rhombohedral Pb₂TeS [R3̄m, #166] | DFT (PBE) | formation energy: -0.46 eV/atom
monoclinic PtCu₂Al₂ intermetallic [C2/m, #12] | EAM (force field) | bulk modulus: 122 GPa
tetragonal TiAgAl₂ intermetallic [P4/mmm, #123] | DFT (PBEsol) (remark: without LO-TO splitting) | highest zone-center phonon frequency: 293 cm-1
In3PAsSb [Imm2], (010) surface, 4.4 Å film | r2SCAN meta-GGA (remark: doubtful: it includes the strain energy of another functional's geometry) | surface energy: 0.45 J/m2
tetragonal MnFe₂Co intermetallic [P4mm, #99], (1 1 0) face, thickness t = 3.9 Å | DFT (PBEsol) | density of states within about 0.2 eV of the Fermi level: 1.220 states/eV per atom | spin polarisation near the Fermi level: -39.72 % | largest spin moment on one atom: 3.369 μB
Ta2VC3 [Immm], (100) surface, 9.2 Å film | DFT (PBEsol) | work function: 4.22 eV
triclinic tantalum niobium vanadium oxide (TaNb₂VO₈) [P1̄, #2] | DFT (PBE) | density: 6.448 g/cm³ | mean distance to the nearest neighbour: 2.023 Å | lattice constant a: 4.824 Å | lattice constant b: 5.690 Å | lattice constant c: 5.693 Å | mean distance from Nb to its 6 nearest neighbours: 2.035 Å
hexagonal WO₃ [P6/mmm, #191], (112̄0) face, thickness t = 5.0 Å | DFT (PBEsol) | theoretical band gap: 0.00 eV; vs expt.: WO3 (P6/mmm): band gap = 2.81 eV (nanostructure, UV-vis diffuse reflectance)